With AMSET without the carriers' screening of phonons (r²SCAN's bands fitted to HSE06's, with spin-orbit coupling), we obtain for ordered Mg$_{0.4}$Hg$_{0.2}$Zn$_{0.4}$Se (I$\bar{4}$m2, #119) a share of polar phonons in the pure crystal's scattering of electrons at 900 K of 97 %, a ratio of the best axis's peak power factor with electrons at 900 K by AMSET to the worst axis's at that doping of 1.6, a peak power factor with electrons at 900 K by AMSET along the best axis of 3.1 μW/(cm K²), a conductivity with 10¹⁹ electrons per cm³ at 900 K by AMSET of 54 S/cm and a mobility with 10¹⁹ electrons per cm³ at 900 K by AMSET of 34 cm²/(V s). Calculations on α-antimony(III) telluride with G0W0@r²SCAN yield a calculated band gap by G0W0 to which the spectrum is moved of 0.45 eV and a calculated band gap by G0W0 of 0.45 eV. In experiments on it, the band gap is 0.26 eV (rhombohedral tetradymite-type, 4.2 K, tunnelling spectroscopy). With r²SCAN, we obtain for the (010) surface of AuGe4 (Ccce) a surface energy of 0.07 J/m². With r²SCAN+rVV10, we obtain for lanthanum tantalate (Cmc2$_1$, #36) a formation energy of -3.56 eV per atom. With GW (G0W0@r²SCAN), we obtain for ilmenite magnesium titanate a calculated band gap of 5.99 eV. In the lab, it shows a band gap of 3.7 eV (geikielite). Calculations on AgHg$_2$InTe$_4$ (I$\bar{4}$2m, #121) with r²SCAN+rVV10 yield a calculated band gap of 0.00 eV. With r²SCAN, we obtain for C$_5$N$_4$ (I$\bar{4}$, #82) (temperature: 1200) a lattice thermal conductivity in its best direction at 1200 K by the Boltzmann equation in r2SCAN of 56.03 W/(m K), a mean lattice thermal conductivity with one isotope of each element at 1200 K by the Boltzmann equation in r2SCAN of 56.16 W/(m K), a share of the heat-carrying phonons' scattering that is by four-phonon collisions at 1200 K by the Boltzmann equation in r2SCAN of 7.0 %, a free path beyond which half of the heat is carried at 1200 K by the Boltzmann equation in r2SCAN of 23.2 nm, a lattice thermal conductivity along a at 1200 K by the Boltzmann equation in r2SCAN of 55.89 W/(m K) and a lattice thermal conductivity along b at 1200 K by the Boltzmann equation in r2SCAN of 55.89 W/(m K). With r²SCAN, we obtain for the (20-1) surface of Sr3Pt4Cd7 (C2/m) a work function of 3.51 eV. With r²SCAN, we obtain for YSc$_2$S$_3$ (P$\bar{3}$m1, #164) a volume of 18.8 Å³ per atom. With an optimally tuned hybrid with spin-orbit coupling, we obtain for I-phase copper(I) tetrathiomolybdate a calculated band gap of 2.04 eV. Calculations on PtAs (Cmc21) (no spin) with r²SCAN yield a density of 12.61 g/cm³, a cohesive energy of 4.52 eV/atom and a states at Fermi level of 0.366 per eV per atom. With r²SCAN+rVV10, we obtain for PrCu2Sn2 (I4/mmm) (remark: 4f moments left out) a magnetic moment of 0.00 μB per atom. Calculations on half-Heusler ThPtSn with r²SCAN yield a lattice thermal conductivity along a at 300 K by the Boltzmann equation in r2SCAN of 4.09 W/(m K), a lattice thermal conductivity along b at 300 K by the Boltzmann equation in r2SCAN of 4.09 W/(m K), a lattice thermal conductivity along c at 300 K by the Boltzmann equation in r2SCAN of 4.09 W/(m K), a free path beyond which half of the heat is carried at 300 K by the Boltzmann equation in r2SCAN of 17.5 nm, a mean lattice thermal conductivity with one isotope of each element at 300 K by the Boltzmann equation in r2SCAN of 4.16 W/(m K) and a share of the heat-carrying phonons' scattering that is by four-phonon collisions at 300 K by the Boltzmann equation in r2SCAN of 10.0 %. With r²SCAN, we obtain for BaSr (Cmmm) a spin polarisation of the current, negative for the minority spin of 16 %, a lowest plasma frequency of any direction of 1.91 eV, a highest plasma frequency of any direction of 2.37 eV, a resistivity times mean free path of 47.5 10⁻¹⁶ Ω m², a resistivity times mean free path, along the best axis of 36.2 10⁻¹⁶ Ω m² and a resistivity times mean free path, along the worst axis of 58.0 10⁻¹⁶ Ω m². Calculations on Ca$_2$Cu$_6$As$_5$ (I4/mmm, #139) with r²SCAN yield a formation energy of -0.44 eV per atom. Calculations on B27 YCu with r²SCAN+rVV10 yield a bulk modulus of 74 GPa. In experiments on YCu (Pm-3m), the bulk modulus is 70.5 GPa (single crystal, from single-crystal elastic constants).